Computed values

Formula & Symmetry & Case & Method & Remark & Result & lab value \\
\hline
omega-titanium & - & - & vdW-DF & - & near-Fermi-level density of states (DOS, window half-width ≈ 0.2 eV) 1.022 states/eV per atom & - \\
BaPbSn₂O₆ & P4/mmm & +2.4% shear deformation between [110] and [001] & PET-OMAD-S (machine-learned potential) & - & strain energy per atom 2.011 meV/atom; shearing stress (τ) 1.939 GPa & - \\
NaCl-type cesium fluoride & - & - & HSE06@PBE & - & calculated bandgap energy 7.52 eV & band gap = 9.9 eV \\
alpha′-Ag₃In & - & - & LDA & - & near-Fermi-level density of states (DOS, window half-width ≈ 0.2 eV) 0.284 states/eV per atom; mean carrier speed at the Fermi energy 12.51 10⁵ m/s & - \\
HfSnTi₂O₈ & P2 & - & PBEsol & doubtful & harmonic mean of the directional hole effective masses 2.621 m0 & - \\
CdPtH6 & R-3 & at 3 GPa & HSE06@PBE & - & calculated bandgap energy 1.98 eV & - \\
CuPt-ordered Ga2PAs & R3m & +1% biaxial strain in the (0001) plane & GW (G0W0 from PBE) & - & calculated minimum direct energy gap 1.663 eV & GaP0.5As0.5 (alloy, F-43m): smallest direct gap = 2.04 eV (polycrystal, 1e+17 carriers per cm³, 300 K, electroreflectance) \\
Rb2AgBiCl6 & P4/mmm & - & PET-MAD-S 1.6 (machine-learned potential) & - & B_0 24 GPa & - \\
Ga2Hf3C4P & R3m & - & PET-MAD-S 1.6 (machine-learned potential) & without LO-TO splitting & maximum zone-center phonon frequency (no LO-TO splitting) 771 cm⁻¹ & - \\
InBNP & Amm2 & - & r2SCAN & doubtful: it includes the strain energy of another functional's geometry & formation energy per atom 0.56 eV atom⁻¹ & - \\
TiNbCo₄ & R3̄m & - & MACE-MPA-0 (machine-learned potential) & - & formation energy per atom -0.23 eV atom⁻¹ & - \\
KCdCl₃ (potassium cadmium trichloride) & Pm3̄m & - & GW (G0W0 from PBE) & - & calculated minimum direct energy gap 4.498 eV & - \\
Rb3MnNi2F9 & P63/mmc & - & PBE+U & - & maximum site-projected spin moment 4.650 μB & - \\
Ge₂Ga₂Te₅ & P3̄m1 & - & rVV10 & - & lowest q = 0 optical phonon frequency ν_opt (minus sign if imaginary) -58.10 cm⁻¹ & - \\
CdNiSi₂O₆ & C2/c & - & r2SCAN & - & maximum site-projected spin moment 1.719 μB & - \\
PtNiGe2 & Pmn21 & +3% uniaxial strain along [001], other dimensions held & PBEsol & doubtful: it includes the strain energy of another functional's geometry & strain energy per atom 22.72 meV/atom & - \\